r2SCAN meta-GGA predicts that the (010) orthorhombic copper germanium selenide surface (17.5 Å thin film) has a mean distance to the nearest neighbour of 2.361 Å, a distance between the film's outermost nuclei of 15.83 Å and a shortest distance between two atoms of 2.324 Å.
SevenNet-l3i5 (machine-learned potential) predicts that Ge2Si2C in Imm2 (remark: doubtful: it relaxed to a cell whose proportions differ from the given one's by over 8%) has a lowest optical phonon at the zone centre (negative if imaginary) of 66.89 cm⁻¹.
GW (G0W0@r²SCAN) gives a (11-20) thin film of Sr2AsI (slab thickness of about 9 Å, surface indexed in the ordered cell) a calculated band gap of 2.44 eV.
PET-MAD-S 1.6 (machine-learned potential) predicts that Pt4Pd4Bi in No. 139 has a shear modulus (Hill average) of 40.98 GPa, a Young's modulus (Hill average) of 114.0 GPa, an elastic constant C11 of 240.2 GPa, an elastic constant C12 of 130.6 GPa, an elastic constant C13 of 151.9 GPa and an elastic constant C33 of 210.0 GPa.
MACE-MPA-0 (machine-learned potential) predicts that the (010) Bi2InSbTe6 surface in No. 44 (9.5 Å thin film) (remark: doubtful: the cells may differ in a second way, such as a distortion that only some of them made, so their differences needn't come from the stated change) has a surface energy of 0.16 J/m2.
vdW-DF-cx predicts that KNa2P in No. 225 has an electron effective mass of 0.13 m_e.
r²SCAN+D4 predicts that the (001) Au5Cu6Zn surface in No. 71 (17.7 Å thin film) has a work function of 4.76 eV.
LAK gives sinoite (disilicon dinitride oxide) an onset of strong absorption (10 per μm) of 7.538 eV, a reflectance at 589 nm of 7.686 %, a refractive index at 589 nm of 1.767, an extinction coefficient at 589 nm of 0.000, a refractive index at 193 nm of 2.051 and an extinction coefficient at 193 nm of 0.007. Measurements on it find a refractive index of 1.74 (sinoite, at 589 nm, least principal value).
vdW-DF-cx gives Sc4BiTeS2 in No. 47 (remark: doubtful: it includes the strain energy of another functional's geometry) an energy of mixing from Sc4BiS3 and Sc4BiTe3 in the Pmmm structure of 127.6 meV/atom.
r²SCAN+SOC predicts that a neutral vacancy on the Ta sublattice in a sheet of TaNbAgS4 (28-atom supercell, referenced to the pure elements) has a formation energy of 4.98 eV.
N12 predicts that a substitutional Sn impurity at the Si site (site 1 of 2) in Hf2NiSi3 in No. 69 (1 in every 18 substituted) has a density of states within about 0.4 eV of the Fermi level of 0.280 states/eV per atom.
SOGGA predicts that a substitutional Fe impurity at the Rh site (next to 8 Rh and 4 Ru) in Ru4Rh5 in No. 139 (1 in every 15 substituted) (remark: doubtful: the result may owe much to the strain of another method's geometry) has a net spin moment of the cell of 1.797 μB and a largest spin moment on one atom of 2.543 μB.
DFT (PBEsol) gives W4ReMo3Sn4 in No. 38 a density of states within about 0.4 eV of the Fermi level of 0.429 states/eV per atom, a shear modulus (Hill average) of 89.97 GPa, a Young's modulus (Hill average) of 229.2 GPa, a highest zone-centre vibration of the computed cell of 250.8 cm⁻¹, an energy of mixing from WMoSn and WReSn in the I4/mmm structure of -7.578 meV/atom and a Poisson's ratio (Hill average) of 0.274.
r²SCAN+rVV10 predicts that neutral Li at an interstitial site in Na2Te3Mo3O16 in No. 5 (calculated in a cell of 24 atoms) (remark: doubtful: the result may have an error that comes from the set-up or the analysis) has a largest spin moment on one atom of 0.392 μB.
r2SCAN meta-GGA gives a substitutional Pd impurity at the Al site (6-fold site) in δ-Al3Ni2 in No. 164 (1 in every 18 substituted) a lattice constant a of 4.021 Å, a lattice constant c of 4.862 Å, a mean distance from the doped site to its 6 nearest neighbours of 2.517 Å and a change in volume per atom of 0.784 %.
SG4 gives the (0001) Ti4Al3 surface in No. 176 (11.2 Å thin film) a work function of 4.25 eV.
r2SCAN meta-GGA predicts that EuCuGa3 in No. 107 (remark: not the ground state) has a density of states within about 0.2 eV of the Fermi level of 0.840 states/eV per atom, a spin polarisation near the Fermi level of 61.95 % and a largest spin moment on one atom of 6.789 μB.
MACE-MPA-0 (machine-learned potential) predicts that Pd8Ga6SnGe in No. 146 has a volume of 15.7 Å³/atom.
OFR2 gives magnesium tungsten oxide (MgWO4) in No. 15 (remark: doubtful: it includes the strain energy of another functional's geometry) a formation energy of -2.41 eV/atom. Measurements on MgWO4 (P2/c) find a formation enthalpy of -2.495 eV/atom (298 K).
HSE06 hybrid DFT gives chalcopyrite CdGeP2 in I-42d a calculated band gap of 1.78 eV. Measurements on it find a band gap of 1.8 eV.
HISS predicts that the (110) Sc2Hf2N3 surface in No. 12 (9.1 Å thin film) has a work function of 3.52 eV.
SCAN+rVV10 gives HfZr2TiMo2O12 in No. 1 a calculated band gap of 0.00 eV.
r²SCAN+D4 gives neutral As on the Sb site (next to 4 Al) in InAl3AsSb3 in No. 6 (32-atom supercell, referenced to the pure elements) a formation energy of -0.39 eV.
r2SCAN meta-GGA predicts that FeB-type zirconium monogermanide has a lattice constant a of 7.103 Å, a lattice constant b of 3.913 Å, a lattice constant c of 5.412 Å, a density of 7.236 g/cm³, a mean distance to the nearest neighbour of 2.698 Å and a shortest distance between two atoms of 2.649 Å.
HSE06+D3(BJ) predicts that Bi substituting for Ta in TaMoS4 in R3m (1 in 4) has a substitution energy of 5.79 eV.
DFT (PBEsol) predicts that a substitutional I impurity at the Se site (next to 4 Hg) in Hg3Zn5S5Se3 in No. 156 (1 in every 9 substituted) (remark: doubtful: the moment doesn't fit the electron count, so bands are partly filled on this k-mesh) has a net spin moment of the cell of 0.529 μB and a largest spin moment on one atom of 0.028 μB.
HSEsol+SOC gives the (001) ScBiO3 surface in No. 14 (11.3 Å thin film) an ionization potential of 6.23 eV.
PBEsol+DMFT gives RuAg2Zn5 in No. 69 a largest lasting moment of a d shell in the paramagnet of 0.132 μB and a largest instantaneous moment of a d shell of 1.309 μB.
HISS predicts that Li5PbNb2O8 in No. 3 (well-separated dopants) has a calculated widest gap near the Fermi level of 1.901 eV and a calculated gap between filled and empty levels of 1.106 eV.
DFT (PBEsol) predicts that Ru2Cu7PtAl4 in No. 38 has a volume of 13.0 Å³/atom.
r2SCAN meta-GGA gives Ti2CrRh in No. 123 a formation energy of -0.44 eV/atom.
r2SCAN meta-GGA predicts that a substitutional Ge impurity at the In site in antiperovskite Sc3InN (1 in every 7 substituted) has a density of states within about 0.4 eV of the Fermi level of 0.471 states/eV per atom.